compound & space group & case & lab value & method & remark & result \\
\hline
Rb2NaInI4 & #10 & - & - & r2SCAN & - & mass density 3.813 g/cm³; average nearest-neighbour interatomic distance 3.451 Å; a-axis lattice constant 8.665 Å; unit cell dimension b 4.985 Å; lattice constant c 8.712 Å; β (conventional cell) 109.2 ° \\
Na2AgPO4 & #121 & - & - & PBEsol & - & directionally averaged hole effective mass (harmonic mean) 1.743 m₀; Voigt–Reuss–Hill shear modulus 21.35 GPa; E_VRH 57.84 GPa; elastic stiffness coefficient c11 94.40 GPa; elastic stiffness coefficient c12 63.72 GPa \\
Co2HfGa & #123 & -3% (001) biaxial strain & - & r2SCAN & - & average volume per atom 13 Å^3/atom \\
Au2Al & #36 & - & - & r2SCAN & - & average volume per atom 17 Å^3/atom \\
AlN & Fm-3m & +3.6% shear strain between [110] and [001] & - & r2SCAN & - & average nearest-neighbour interatomic distance 2.017 Å; shortest N–X distance (X in the first shell) 2.017 Å; longest center-to-vertex distance in the N coordination polyhedron 2.017 Å \\
HfW2VC4 & #139 & - & - & r²SCAN+D3(BJ)-ATM+SOC & - & calculated band-gap energy 0.0 eV \\
Na2CdSnS3Se & #8 & - & - & r2SCAN & - & maximum zone-centre phonon frequency ω_max of the modelled cell 339.5 cm-1 \\
Ag2SnSeTe2 & Cmc21 & - & - & HSE06 & - & E_f -0.2 eV atom⁻¹ \\
LuAl3O6 & R3 & - & - & r2SCAN & doubtful & directionally averaged hole effective mass (harmonic mean) 2.457 m₀ \\
LaLuScAu3 & #139 & - & - & MACE-MPA-0 (machine-learned potential) & - & frequency of the lowest Γ-point optical mode (negative values denote imaginary frequencies) 23.77 cm-1 \\
MoTlOCl4 & #5 & +1.5% (100) biaxial strain & - & r²SCAN+rVV10 & - & longest center-to-vertex distance in the O coordination polyhedron 1.684 Å; strain along the (100) plane normal -1.593 % \\
Ta2Nb4C3 & P-3m1 & - & - & HSE06 & - & average volume per atom 14 Å^3/atom \\
In2BiSbSe4 & #10 & - & - & r2SCAN & - & a-axis lattice constant 7.344 Å; unit cell dimension b 4.238 Å; lattice constant c 7.557 Å; mass density 6.535 g/cm³; average nearest-neighbour interatomic distance 2.986 Å; β (conventional cell) 108.8 ° \\
BaZn2P2 & #139 & - & volume = 21.37 Å³/atom (diffraction) & r2SCAN & - & average volume per atom 21 Å^3/atom \\
NaLi2TaO4 & #12 & - & - & v2-sregTM & doubtful & directionally averaged hole effective mass (harmonic mean) 1.247 m₀ \\
CdHgZn4Se2Te4 & C2 & - & - & GLLB-SC & - & directionally averaged hole effective mass (harmonic mean) 0.169 m₀ \\
ordered La3Zn2Al0.5In0.5 & #139 & - & - & r2SCAN & - & near-Fermi-level density of states (DOS, window half-width ≈ 0.4 eV) 0.883 states/eV per atom \\
B7N5As2 & #119 & in the unit cell of B7N5P2 & - & r2SCAN & - & average nearest-neighbour interatomic distance 1.651 Å; mean bond length between the As site and its 4 nearest neighbours 1.914 Å \\
ordered Ga0.25Al0.75As0.25Sb0.75 & #156 & +2.4% strain applied along the [0001] axis & - & PBEsol+D3(BJ) & - & energy difference ΔE with respect to the unstrained lattice 5.275 meV per atom; tension-positive uniaxial stress 2.626 GPa \\
HfTiGaC & P-3m1 & - & - & r2SCAN & - & E_f -0.8 eV atom⁻¹ \\
KLiGeF6 & #149 & - & - & PBEsol+D3(BJ) & - & calculated lowest direct band-gap energy E_dir 6.027 eV \\
Ti2NbV2Fe & C2/m & - & - & PET-OMat-S (machine-learned potential) & - & bulk modulus B 159 GPa \\
TiPtSSe3 & Pm & - & - & optB88-vdW & - & average volume per atom 22 Å^3/atom \\
Zr4P2Se3S & Pm & - & - & MS-B86bl & - & calculated band-gap energy 0.0 eV \\
MgZr2Pd3 & #123 & - & - & HSE06 & - & near-Fermi-level density of states (DOS, window half-width ≈ 0.2 eV) 0.591 states/eV per atom \\
Ca2Na2SeTeF2 & #99 & - & - & HISS & - & elastic Debye temperature θ_D 262.8 K \\
CaIrCoSi2 & #119 & - & - & PET-OMat-S (machine-learned potential) & - & bulk modulus B 127 GPa \\
Na2InSbI3Br3 & #1 & - & - & rev-vdW-DF2 & doubtful: it includes the strain energy of another functional's geometry & E_f -1.1 eV atom⁻¹ \\
LaPtAlSi2 & #107 & - & - & PBEsol & - & ρ(300 K) 31 μΩ-cm \\
YTiPO & P4/nmm & on the lattice of YRuPO & - & r2SCAN & - & average nearest-neighbour interatomic distance 2.324 Å; mean bond length between the Ti site and its 4 nearest neighbours 2.423 Å \\
VCr3W2 & #38 & - & - & WC & - & near-Fermi-level density of states (DOS, window half-width ≈ 0.4 eV) 0.579 states/eV per atom \\
Y3Sc2InN6 & #10 & - & - & r2SCAN & - & average volume per atom 13 Å^3/atom \\